Calculated properties

When Zr2CuAs4 [#115] (-0.75% biaxial strain in the (001) plane) is calculated with HSE06, the average volume per atom is 18 Å³/atom.
When Ag2CdVTe4 [#121] (-1.5% uniaxial strain along [001]) is calculated with HSE06, the average volume per atom is 32 Å³/atom.
We ran HSE06 on MgYAuGa [#216] (+1% uniaxial strain along [110]) and found that its average volume per atom is 21 Å³/atom.
When CdGeN2 [I-4m2] is calculated with PBEsol, the average volume per atom is 20 Å³/atom.
We ran PBEsol on Sc3GaAlN5 [R3m] (-3% uniaxial strain along [0001]) and found that its average volume per atom is 13 Å³/atom.
We ran HSE06 on Pb2HfNbO6 [#160] and found that its average volume per atom is 14 Å³/atom.
We ran PBEsol on RhBiSe [#198] (at 10 GPa) and found that its average volume per atom is 19 Å³/atom.
We ran HSE06 on Fr3HBrCl [#12] and found that its average volume per atom is 45 Å³/atom.
We ran PBEsol on MgGe2 [#166] and found that its average volume per atom is 21 Å³/atom.
We ran r²SCAN on Rb4K2Au4BrCl [#44] and found that its average volume per atom is 33 Å³/atom.
Experimentally, PbSe (Fm-3m) at ambient pressure has a volume of 28.45 Å³/atom (120 K, diffraction). When rocksalt PbSe [#225] (at 2 GPa) is calculated with rVV10, the average volume per atom is 29 Å³/atom.
We ran HSE06 on Pt4Sn [#87] and found that its average volume per atom is 16 Å³/atom.
We ran r2SCAN+D3(BJ)-ATM on NaLiCl2 [#38] and found that its average volume per atom is 23 Å³/atom.
We ran HSE06 on Sc2GeSe [C2/m] and found that its average volume per atom is 21 Å³/atom.
When unstrained SiC (24-layer polytype, R3m) is measured, the volume is 10.37 Å³/atom (diffraction). We ran WC on SiC [P3m1] (+3% biaxial strain in the (11-20) plane) and found that its average volume per atom is 11 Å³/atom.
When PbCO2Cl [#12] (-2% biaxial strain in the (010) plane) is calculated with vdW-DF-C09, the average volume per atom is 16 Å³/atom.
We ran PBEsol on AlIn3S2Se4 [Cm] and found that its average volume per atom is 31 Å³/atom.
We ran r²SCAN on Re3Ag [#65] and found that its average volume per atom is 15 Å³/atom.
We ran HISS+SOC on ZrCu2Ga [#225] (-0.75% uniaxial strain along [111]) and found that its average volume per atom is 15 Å³/atom.
We ran rVV10 on Ti2S3Te [#31] and found that its average volume per atom is 23 Å³/atom.
When Cd2Zn3O5 [#8] (-1.2% uniaxial strain along [100]) is calculated with PET-MAD-S 1.6 (machine-learned potential), the average volume per atom is 13 Å³/atom.
We ran PBEsol on GaAl3N4 [#115] (-1% biaxial strain in the (100) plane) and found that its average volume per atom is 11 Å³/atom.
When La4Pt2Zn3Ag3 [#42] is calculated with PET-OMAD-S (machine-learned potential) (remark: doubtful: it relaxed to a cell whose proportions differ from the given one's by over 8%), the average volume per atom is 22 Å³/atom.
We ran HSE06 on ScMgLa2 [Pmm2] and found that its average volume per atom is 31 Å³/atom.